Formula  Space group  Case  measured  Functional  Remark  Result
orthorhombic Co6PdCu  Pmm2  -  -  PET-OMat-S (machine-learned potential)  -  arithmetic mean of the Voigt and Reuss shear moduli 75.97 GPa; E_Hill 199.3 GPa; Voigt-Reuss-Hill Poisson ratio ν_VRH 0.312; longitudinal wave velocity of the polycrystalline aggregate 5.447 km s⁻¹; polycrystalline shear wave velocity 2.848 km s⁻¹; ΘD (elastic) 419.0 K
Pd6In2SnSb  P-6m2  -  -  r2SCAN meta-GGA  -  E_form -0.4 eV per atom
tetragonal Li2CdSiSe4  I-42m  -  -  SevenNet-0 (machine-learned potential)  -  E_form -0.8 eV per atom
tetragonal CaNiO2  P4/mmm  -  -  HSE06 hybrid DFT  doubtful  calculated VBM–CBM gap 1.6 eV
triclinic C26H26Br2N2Te3  P-1  -  -  DFT-LDA  doubtful  directionally averaged hole effective mass (harmonic mean) 2.716 m0
tetragonal Fe6Al2N  P4/mmm  -  -  r2SCAN meta-GGA  -  DOS within ~0.2 eV of EF 0.571 states/eV per atom; electron spin polarization in an energy window around EF -47.16 %; maximum local spin moment 2.657 Bohr magnetons
InGa6As5Bi2  Imm2  +2.25% biaxial strain in the (001) plane  -  r2SCAN meta-GGA  -  maximum first-shell As–neighbour separation r_max 2.643 Å; perpendicular strain ε⊥ along the (001) normal -2.133 %
monoclinic Ti4N5  C2/m  -  -  DFT (PBEsol)  -  DOS within ~0.2 eV of EF 0.215 states/eV per atom
trigonal BeCd2Se2Te  P3m1  -  -  r2SCAN meta-GGA  -  electron band mass 0.13 m0
C18H10Te2  P21/c  -  -  r2SCAN+D4  -  E_form 0.1 eV per atom
MgGe3S2Se2  R-3m  -  -  r2SCAN+rVV10  doubtful  electron band mass 0.28 m0
C20H16Br2  P-1  at 4.5 GPa  C20H16Br2 (P-1) at ambient pressure: volume = 10.60 Å³/atom (133 K, diffraction)  HSE06+D3  -  volume 9 Å³/atom
orthorhombic Ti2Cl3Br3  Amm2  (010) plane strained biaxially by +1.5%  -  rev-vdW-DF2  -  energy at which optical absorption first reaches 10 per micrometre 0.935 eV; R(589 nm) 16.15 %; RI at 589 nm 2.308; absorption index k at 589 nm 0.257; RI at 193 nm 1.619; absorption index k at 193 nm 1.083
cubic C4H12Br4FeAs  F-43m  +3% shear deformation between [001] and [110]  -  HSE06+D3  -  calculated VBM–CBM gap 3.2 eV
tetragonal PtRhCo8  P4/m  (001) plane strained biaxially by +1%  -  SevenNet-l3i5 (machine-learned potential)  -  volume 12 Å³/atom
triclinic K2Sn4SeS7  P1  -  -  revPBE0  -  calculated VBM–CBM gap 3.3 eV